When Sb2Te3 (R-3m) at ambient pressure is measured, the volume is 31.97 Å³/atom (302 K, diffraction). When Sb2Te3 [R-3m] (at 1.5 GPa) is calculated with r2SCAN+rVV10, the volume is 31.6 Å^3/atom. Experiment gives unstrained CdTe (F-43m) a volume of 34.01 Å³/atom (diffraction). When zinc-blende cadmium telluride [F-43m] (uniaxial strain ∥ [111]: -1%) is calculated with r2SCAN+D3(BJ), the volume is 34.2 Å^3/atom. We ran PBE+D3(BJ) on TaMoS4 [Pm] and found that its volume is 17.8 Å^3/atom. In the lab, Y2O3 (Ia-3) at ambient pressure shows a volume of 14.89 Å³/atom (diffraction). We ran PBEsol on Y2O3 (yttrium oxide) [R-3c] (under 2 GPa) and found that its volume is 14.1 Å^3/atom. When unstrained PbVO3 (P4mm) is measured, the volume is 13.53 Å³/atom (300 K, diffraction). We ran r2SCAN on PbVO3 [P4mm] (-0.8% (110) biaxial strain) and found that its volume is 13.5 Å^3/atom. We ran PBEsol on BaCoOSe [Cmcm] and found that its volume is 19.8 Å^3/atom. We ran rev-vdW-DF2 on WHfS2Te2 [P-6m2] (-3% biaxial strain in the (0001) plane) and found that its volume is 22.5 Å^3/atom. We ran PET-MAD-S 1.6 (machine-learned potential) on Hg6S3Se2Te [P3m1] and found that its volume is 28.8 Å^3/atom. Experimentally, CdSe (P63mc) has a volume of 28.05 Å³/atom (diffraction). We ran TPSS on wurtzite cadmium selenide and found that its volume is 29.8 Å^3/atom. We ran r2SCAN on L12 GaNi3 and found that its volume is 11.1 Å^3/atom. We ran PBE on HfTiO4 [P-4m2] and found that its volume is 10.7 Å^3/atom. Experiment gives unstrained NaNO3 (R-3c) a volume of 12.50 Å³/atom (diffraction). We ran PET-OMAD-S (machine-learned potential) on calcite-type sodium nitrate (-1.2% (0001) biaxial strain) and found that its volume is 12.4 Å^3/atom. Experimentally, Si (Fd-3m) has a volume of 20.02 Å³/atom (298 K, diffraction). We ran PBEsol on 2H-silicon and found that its volume is 20.3 Å^3/atom. We ran PET-OMAD-S (machine-learned potential) on ordered Si0.75Sn0.25 [P-4m2] and found that its volume is 23.2 Å^3/atom. When Pb2FeBiO6 [Fm-3m] (under 4 GPa) is calculated with PET-OMat-S (machine-learned potential), the volume is 13.7 Å^3/atom. We ran r2SCAN on InZnSiN3 [Cc] (+1.2% (001) biaxial strain) and found that its volume is 12.0 Å^3/atom.